First-principles data

According to r²SCAN, ScNbSi in Pnma has a mass per unit volume of 5.01 g/cm³, an energy relative to competing phases of 56 meV/atom, an E$_{coh}$ of 5.68 eV/atom and a density of states at the Fermi energy of 0.72 per eV per atom.
At the the RPA on the volume (on r²SCAN's orbitals) level, LiHgAsO$_4$ in I-4, #82 shows a RPA equilibrium volume of 14.58 Å3/atom.
According to AFQMC on cohesion (against r²SCAN), calcium silicon nitride (CaSiN$_2$) in Cmce, #64 has an auxiliary-field quantum Monte Carlo correction to the cohesive energy of -0.05 eV/atom.
Experimentally, MgGeO3 (R-3) has a linear thermal expansion coefficient of 7.77 10⁻⁶/K (333 K, X-ray powder diffraction) and a linear thermal expansion coefficient of 6.84 10⁻⁶/K (in the basal plane, 315 K, X-ray powder diffraction). According to a learned potential, quasi-harmonic to first order, on a structure that the potential relaxed and DFT didn't, magnesium metagermanate ilmenite has a direction-averaged linear CTE at 300 K (MLIP) of 6.8 ×10⁻⁶ K⁻¹, a mean linear thermal expansion coefficient from 300 to 1000 K predicted by a machine-learning potential of 8.7 ×10⁻⁶ K⁻¹, a Grüneisen γ (300 K, ML potential) of 1.28, a MLIP-predicted isochoric thermal pressure coefficient at 300 K of 3.82 MPa/K, a linear thermal expansion coefficient along the a axis at 300 K from a machine-learning potential of 6.0 ×10⁻⁶ K⁻¹ and a MLIP-predicted axial thermal expansion coefficient α$_b$ at 300 K of 6.0 ×10⁻⁶ K⁻¹.
At the r²SCAN level, ScSe$_5$ in P-1, #2 shows a heat of formation of -0.7 eV/atom.
According to r²SCAN, the TiSn$_2$O$_6$ (110) surface in P4$_2$/mnm, #136 has an ionization energy of 7.7 eV.
At the r²SCAN level, Mn$_3$GeN in I4/mcm, #140 shows a heat of formation of -0.4 eV/atom.
At the r²SCAN level, Nb$_8$Mn in I4/mmm, #139 shows a computed bandgap energy of 0.0 eV.
According to r²SCAN, the orthorhombic indium vanadate (011) surface has an ionization energy of 7.9 eV.
Measurements on K3Sb (P63/mmc) find a band gap of 1.1 eV (α). At the HSE06 level, hexagonal potassium antimonide shows a computed bandgap energy of 0.9 eV.
At the r²SCAN level, cadmium cyanamide (CdCN$_2$) in R-3m, #166 shows a mass per unit volume of 4.79 g/cm³, an energy relative to competing phases of -13 meV/atom and an E$_{coh}$ of 4.59 eV/atom.
According to PBEsol+DMFT at 600 K, SrCu$_3$Mn$_4$O$_{12}$ in Im-3, #204 has a magnetic-ion share of the DMFT DOS at the gap edge where that share is smaller (0 if gapless or if a wide band sets the gap) of 28 %.
According to HSE06, with r²SCAN's spin-orbit correction and a shift set by hand, Rb2S3 in Cmc21 (light: sun, lifetime: 1, gap: HSE06, bands: semilocal, shift: 0.31) (remark: with an input set by hand) has a computed cell absorber E$_g$ of 2.70 eV.
According to r²SCAN, Ti$_6$SiC$_4$ in Cmcm, #63 has a computed bandgap energy of 0.0 eV.
According to r²SCAN+DMFT at 600 K with a fixed double counting, Fe$_{15}$Pt in Pm-3m, #221 (double counting: fixed, kelvin: 600) has a magnetic-ion share of the DMFT DOS at the gap edge where that share is smaller (0 if gapless or if a wide band sets the gap) of 0.00 %.
According to r²SCAN, KCoH$_3$ in P6$_3$/mmc, #194 has a H$_2$ release energy of 0.30 eV per molecule and a first-step weight loss due to H$_2$ release of 1.00 %.